DFT results

Task: estimate the PET-OMat-S (machine-learned potential) result for Pb11Si (space group P1) (remark: without LO-TO splitting).
Answer: highest optical phonon frequency at Γ 110 cm-1

Q: What does SevenNet-l3i5 (machine-learned potential) give for Gd2TiAlO6 (space group Fm-3m) (remark: without LO-TO splitting)?
A: The highest optical phonon frequency at Γ is 851 cm-1.

Q: What does DFT (PBEsol) give for LuNbO4 (space group P-4m2) (remark: without LO-TO splitting)?
A: The highest optical phonon frequency at Γ is 643 cm-1.

Q: What does PET-OMAD-S (machine-learned potential) give for MgHfP2 (space group R-3m) (remark: without LO-TO splitting)?
A: The highest optical phonon frequency at Γ is 330 cm-1.

Task: estimate the DFT (PBE) result for InAlO3 (space group R3c) (remark: without LO-TO splitting).
Answer: highest optical phonon frequency at Γ 656 cm-1

Q: What does r2SCAN meta-GGA give for rock-salt LiBr (remark: without LO-TO splitting)?
A: The highest optical phonon frequency at Γ is 168 cm-1.
As measured, LiBr (Fm-3m) has a highest zone-centre phonon of 170 cm⁻¹ (film, far-infrared transmission).

Q: What does PET-MAD-S 1.6 (machine-learned potential) give for ZrCrO5 (space group Pm) (remark: without LO-TO splitting)?
A: The highest optical phonon frequency at Γ is 859 cm-1.

Q: What does PET-OMat-S (machine-learned potential) give for Pd2InAs (space group Pmn2_1) (remark: without LO-TO splitting)?
A: The highest optical phonon frequency at Γ is 216 cm-1.

Task: estimate the SevenNet-0 (machine-learned potential) result for MgGeO2 (space group Pmn2_1) (remark: doubtful: it relaxed to a cell whose proportions differ from the given one's by over 8%; without LO-TO splitting).
Answer: highest optical phonon frequency at Γ 762 cm-1

Q: What does DFT (PBE) give for NiGeC (space group F-43m) (on the lattice of NiSiC) (remark: without LO-TO splitting)?
A: The highest optical phonon frequency at Γ is 320 cm-1.

Q: What does PBE+U give for TiSiO4 (space group F-43m) (started as F-43m) (remark: without LO-TO splitting)?
A: The highest optical phonon frequency at Γ is 1041 cm-1.

Task: estimate the DFT (PBE) result for InBN2 (space group P-6m2) (remark: without LO-TO splitting).
Answer: highest optical phonon frequency at Γ 792 cm-1

Task: estimate the PET-OMat-S+D3(BJ) (machine-learned potential) result for MoSeTe (space group R3m) (+2.25% shear strain between [1-100] and [11-20]) (remark: without LO-TO splitting).
Answer: highest optical phonon frequency at Γ 321 cm-1

Task: estimate the r2SCAN+D4 result for CsCaH3 (space group Pm-3m) (+2% biaxial strain in the (111) plane) (remark: without LO-TO splitting).
Answer: highest optical phonon frequency at Γ 978 cm-1

Task: estimate the CHGNet 0.3.0 (machine-learned potential) result for BaSrNiO3 (space group Imm2) (remark: without LO-TO splitting).
Answer: highest optical phonon frequency at Γ 491 cm-1

Task: estimate the PET-MAD-S 1.6 (machine-learned potential) result for Rb2Mg2SbBi (space group P4mm) (+2% uniaxial strain along [001]) (remark: without LO-TO splitting).
Answer: highest optical phonon frequency at Γ 252 cm-1

Task: estimate the MACE-MPA-0 (machine-learned potential) result for OsFe5Pt2 (space group Cmmm) (remark: without LO-TO splitting).
Answer: highest optical phonon frequency at Γ 211 cm-1

Q: What does PET-OMat-S (machine-learned potential) give for AuCuIn8 (space group C222) (remark: without LO-TO splitting)?
A: The highest optical phonon frequency at Γ is 144 cm-1.

Q: What does SevenNet-l3i5+D3(BJ) (machine-learned potential) give for HgZnSSe (space group R3m) (at 1 GPa) (remark: without LO-TO splitting)?
A: The highest optical phonon frequency at Γ is 281 cm-1.

Task: estimate the DFT (PBEsol) result for CdBeSSe (space group P3m1) (remark: without LO-TO splitting).
Answer: highest optical phonon frequency at Γ 515 cm-1

Task: estimate the SevenNet-0 (machine-learned potential) result for Fe2CoPdB2 (space group Cm) (remark: without LO-TO splitting).
Answer: highest optical phonon frequency at Γ 656 cm-1

Task: estimate the MEAM (force field) result for hcp Co (space group P63/mmc) (-4.5% biaxial strain in the (0001) plane) (remark: without LO-TO splitting).
Answer: highest optical phonon frequency at Γ 268 cm-1

Task: estimate the MACE-MPA-0 (machine-learned potential) result for Hf2NbCr2N5 (space group R3m) (remark: without LO-TO splitting).
Answer: highest optical phonon frequency at Γ 480 cm-1

Q: What does PET-MAD-S 1.6 (machine-learned potential) give for CdZnSSe (space group Pmm2) (+0.8% uniaxial strain along [001]) (remark: without LO-TO splitting)?
A: The highest optical phonon frequency at Γ is 275 cm-1.

Q: What does DFT (PBE) give for Mn3GaP (space group Pm-3m) (remark: not the ground state; without LO-TO splitting)?
A: The highest optical phonon frequency at Γ is 530 cm-1.

Task: estimate the MACE-MPA-0 (machine-learned potential) result for CoAgSi2As2 (space group R3m) (remark: without LO-TO splitting).
Answer: highest optical phonon frequency at Γ 277 cm-1

Task: estimate the DFT (PBEsol) result for Ag2GeO2 (space group C2/c) (remark: without LO-TO splitting).
Answer: highest optical phonon frequency at Γ 553 cm-1

Q: What does r2SCAN meta-GGA give for cubic RbCdF3 (space group Pm-3m) (remark: without LO-TO splitting)?
A: The highest optical phonon frequency at Γ is 421 cm-1.

Q: What does PET-MAD-S 1.6 (machine-learned potential) give for anti-CdCl2-type Cs2O (space group R-3m) (remark: doubtful: it relaxed to a cell whose proportions differ from the given one's by over 8%; without LO-TO splitting)?
A: The highest optical phonon frequency at Γ is 259 cm-1.

Task: estimate the DFT (PBEsol) result for Pb3ZrTi2O9 (space group Pm) (remark: without LO-TO splitting).
Answer: highest optical phonon frequency at Γ 809 cm-1

Task: estimate the MACE-MPA-0 (machine-learned potential) result for PbGeZrTiO6 (space group Pmm2) (remark: doubtful: it relaxed to a cell whose proportions differ from the given one's by over 8%; without LO-TO splitting).
Answer: highest optical phonon frequency at Γ 806 cm-1

Q: What does r2SCAN meta-GGA give for a two-dimensional crystal of GaS (remark: without LO-TO splitting)?
A: The highest optical phonon frequency at Γ is 374 cm-1.